DFT results

rhombohedral CoZnTe2 [R3m] was studied in DFT-PBE, where its magnetic moment equals 0.41 μB/atom.
A (001) surface slab of Fe4Ni (about 7 Å thick, with W for the outermost Fe) was studied in DFT-PBE, where its magnetic moment equals 0.88 μB/atom.
tetragonal MnNiO2 (110) [P4/mmm] (8.7 Å film) was studied in DFT (LDA) (remark: not the ground state; doubtful), where its magnetic moment equals 1.46 μB/atom.
The (110) surface of Mn3Al [Fm-3m] (8.1 Å film) was studied in DFT-PBE (remark: not the ground state; doubtful: the cells may be in different spin or electronic states, so their differences needn't come from the stated change), where its magnetic moment equals 0.87 μB/atom.
orthorhombic CoFe (100) [Cmmm] (4.2 Å film) was studied in DFT-PBEsol, where its magnetic moment equals 2.31 μB/atom.
Within DFT-PBEsol, a (111) surface slab of Ni3Fe (about 8 Å thick) is found to have a magnetic moment of 1.18 μB/atom.
tetragonal LaMn2Si2 [I4/mmm] was studied in BLYP, where its magnetic moment equals 0.66 μB/atom. In the lab, it shows a net moment of 0.688 μB/atom (give or take 0.08, the ferromagnetic component of a canted order, at 3 K, by neutron diffraction, on a powder).
The (110) surface of CoCu2 [Fm-3m] (5.9 Å film) was studied in DFT-PBEsol, where its magnetic moment equals 0.66 μB/atom.